First-principles data

In2Al2As3Bi (space group R3m) by rev-vdW-DF2 → atomic volume 28.3 Å³ per atom
rock-salt InTe by TM → atomic volume 29.1 Å³ per atom [experimental value: volume 29.22 Å³/atom (diffraction)]
Mo4GeSn3 (space group P-6m2) by r2SCAN → atomic volume 18.1 Å³ per atom
Sc3In2Al (space group P4/mmm) by r2SCAN → atomic volume 21.3 Å³ per atom
TaNbRu2 (space group Imma) by r2SCAN → atomic volume 15.8 Å³ per atom
SiC (space group P-4m2) by PET-OMAD-S (machine-learned potential) → atomic volume 10.6 Å³ per atom [experimental value: SiC (R3m): volume 10.34 Å³/atom (diffraction)]
HoCo3B2 (space group P6/mmm), +1.5% uniaxial strain along [11-20] by PBEsol → atomic volume 10.5 Å³ per atom [experimental value: unstrained HoCo3B2 (P6/mmm): volume 10.99 Å³/atom (diffraction)]
wurtzite ZnTe (space group P63mc), -2.4% biaxial strain in the (10-10) plane by r2SCAN → atomic volume 27.7 Å³ per atom [experimental value: unstrained ZnTe (P63mc): volume 27.59 Å³/atom (diffraction)]
Cu2InAlS2Se2 (space group P1) by HISS → atomic volume 21.4 Å³ per atom
anti-CdI2-type Ti2O by r2SCAN+D3(BJ)-ATM → atomic volume 12.0 Å³ per atom
Sc3Ga2N5 (space group R-3m) by r2SCAN → atomic volume 10.6 Å³ per atom
In2SSe2 (space group C2/m) by PBEsol → atomic volume 25.0 Å³ per atom
Ag4SrP2 (space group R-3m) by PET-OMat-S (machine-learned potential) → atomic volume 20.1 Å³ per atom
V2In (space group I4/mmm), -3% biaxial strain in the (001) plane by PET-MAD-S 1.6 (machine-learned potential) → atomic volume 15.4 Å³ per atom
TiIrSi (space group P-62m) by r2SCAN → atomic volume 14.4 Å³ per atom
Mn2FeCoAs8 (space group C2/m) by r2SCAN (remark: doubtful: it relaxed to a cell whose proportions differ from the given one's by over 8%) → atomic volume 16.6 Å³ per atom